Computed values

A nanosheet of ordered W0.5Mo0.5Se2 [C2/m, no. 12] (thickness 1 layer) was studied in r2SCAN+D3(BJ), where its calculated energy band gap equals 1.60 eV. Measurements on W0.5Mo0.5Se2 (monolayer, P63/mmc) find an optical gap of 1.63 eV (monolayer, 12 K, photoluminescence).